Computed values

Sb replacing S in Pt4SSe6Te (P1) (1/4 substitution) was studied in rVV10, where its density of states within about 0.4 eV of the Fermi energy equals 0.316 states/eV per atom.

The (101) surface of Sr8Ca (I4/mmm) (10.6 Å film) was studied in TASK, where its density of states within about 0.2 eV of the Fermi energy equals 1.083 states/eV per atom.

Al replacing Ge (next to 6 Se) in Sn2Ge2SSe7 (P1) (1/4 substitution) was studied in HSE06+D3(BJ), where its substitution energy equals -1.2 eV.

A neutral Se antisite on the S site (next to 1 Hg and 3 Zn) in HgZnSSe (Pm) (periodic cell with 32 atoms) was studied in N12, where its calculated largest energy gap near the Fermi level equals 0.234 eV and its calculated energy separation between the highest filled and lowest empty states equals 0.234 eV.

Within hybrid DFT (HSE06), the (100) surface of Co2B (I4/mcm) (4.9 Å film) is found to have a magnetic moment per atom of 1.0 Bohr magnetons per atom.

Within DFT-PBEsol, a (010)-oriented slab of TiCoAl4 (~10 Å thick, indexed on the ordered crystal's axes, outermost Al replaced by Si) is found to have a mean distance to the closest neighbouring atom of 2.461 Å, a separation of the outermost nuclei along the surface normal of 8.032 Å and a nearest-neighbor distance between a substituted site and the rest of the film of 2.312 Å.

La replacing Ca in CaRhF6 (R-3) (1/4 substitution) was studied in DFT-PBEsol, where its density of states within about 0.4 eV of the Fermi energy equals 0.647 states/eV per atom, its spin polarization P close to the Fermi level equals -47.00 %, its net μ_spin per cell equals 3 μ_B and its largest atomic spin magnetic moment equals 0.540 μ_B.

Within DFT (r2SCAN), Fe replacing Mo in WMoRuNi (Pmm2) (1/8 substitution) is found to have a substitution energy of 0.7 eV.

The (110) surface of Cd3HgO4 (Pmn21) (9.6 Å film) was studied in HISS, where its calculated E_g equals 2.1 eV.

TiCu2Ni3 (Imm2) was studied in DFT-PBEsol, where its average volume per atom equals 12 A^3/atom.

A neutral vacant O site (site 1 of 4) in CoP2O7 (C2) (periodic cell with 30 atoms) was studied in DFT (r2SCAN), where its mean radial displacement of the defect's first coordination shell (positive outward) equals 1.005 Å and its largest host-atom relaxation distance equals 1.056 Å.

Within r2SCAN-L, the Li5CuO4 (100) surface (P-1) (slab thickness = 13.2 Å) (remark: doubtful: it includes the strain energy of another functional's geometry) is found to have a γ_surf of 0.7 J m-2.

Within r2SCAN+rVV10, Mg2Al2S2Se3 (P-3m1) is found to have an orientationally averaged effective hole mass (harmonic average) of 0.581 m₀.

SrCa2Ga (P4/mmm) was studied in PET-OMat-S (machine-learned potential), where its average volume per atom equals 36 A^3/atom.

Within HSE06+D3(BJ), a neutral S-on-C antisite (2-fold site) in H8CdC4N6S4 (P-1) (46-atom cell) is found to have a calculated largest energy gap near the Fermi level of 3.061 eV and a calculated energy separation between the highest filled and lowest empty states of 3.061 eV.

Within DFT (r2SCAN), a neutral Ni vacancy in Y2Ni3Cu (P63/mmc) (36-atom cell) is found to have a density of states within about 0.4 eV of the Fermi energy of 0.599 states/eV per atom.

Within hybrid DFT (HSE06), WReS4 (Pmmn) (remark: doubtful: it includes the strain energy of another functional's geometry) is found to have an E_f of -0.6 eV per atom.

K replacing Ca (site 1 of 3) in Ca5P8 (C2/m) (1/10 substitution) was studied in vdW-DF3-opt2, where its substitution energy equals 2.7 eV.

Ga replacing Cd (site 3 of 3) in Cd3HgSeTe3 (P1) (1/12 substitution) was studied in DFT (r2SCAN), where its calculated largest energy gap near the Fermi level equals 0.392 eV and its calculated energy separation between the highest filled and lowest empty states equals 0.000 eV.

Within hybrid DFT (HSE06), a neutral Sc antisite on the Ni site in Sc4Ru2NiGa (R-3m) (32-atom host supercell, chemical potentials taken from the elemental phases) (remark: doubtful: it includes the strain energy of another functional's geometry) is found to have a defect formation enthalpy ΔH_f of 2.0 eV.

Within DFT (r2SCAN), the LaRuIrP2 (100) surface (P4/nmm) (slab thickness = 6.3 Å) is found to have a mean distance to the closest neighbouring atom of 2.468 Å, a slab thickness d between the centres of the outermost atoms of 4.502 Å and a min. internuclear distance of 2.269 Å.

Br substituting for O in rutile TiO2 (P42/mnm) (3.12% Br) was studied in DFT (r2SCAN), where its lattice parameter along the a axis equals 4.676 Å, its c lattice constant equals 2.972 Å, its mean distance between the dopant and its 3 nearest neighbours equals 2.437 Å and its ΔV_atom/V_atom equals 4.035 %.

Within DFT (r2SCAN), In3GaP2Sb2 (R3m) is found to have an E_f of -0.3 eV per atom.

A (100)-oriented slab of SrPd2InSn (~9 Å thick, indexed on the ordered crystal's axes, outermost Sn replaced by Si) was studied in HSEsol, where its density of states within about 0.2 eV of the Fermi energy equals 0.451 states/eV per atom.

AgAu3Cu2Sn2 (Pm) was studied in DFT-PBEsol, where its density of states within about 0.4 eV of the Fermi energy equals 0.327 states/eV per atom.

Within DFT-PBEsol, the GdTlSe2 (11-20) surface (R-3m) (slab thickness = 6.2 Å) is found to have a valence band maximum below the vacuum level of 4.1 eV.

Within MACE-MPA-0 (machine-learned potential), Cl replacing S (site 2 of 2) in Y8C3NS4 (R-3m) (1/8 substitution) is found to have a substitution energy of 0.5 eV.

Within DFT (r2SCAN), the CsRbLa2O4 (11-20) surface (P-6m2) (slab thickness = 3.7 Å) is found to have a calculated E_g of 2.4 eV.

Sb2SSe2 (R3m) was studied in HSE06+D3, where its calculated E_g equals 0.8 eV. Experiment gives Sb2SSe2 (alloy, Pnma) a band gap of 1.25 eV (nanostructure, optical absorption).

In2TiZnN (P4/mmm) was studied in BEEF-vdW, where its density of states within about 0.4 eV of the Fermi energy equals 0.857 states/eV per atom.

Within DFT (LDA), H6SeSBr2 (R3m) (remark: doubtful: it relaxed to a cell whose proportions differ from the given one's by over 8%) is found to have an average volume per atom of 14 A^3/atom.

Within DFT (r2SCAN), the Sc6GeS5 (010) surface (C2/m) (slab thickness = 5.5 Å) is found to have a calculated E_g of 0.0 eV.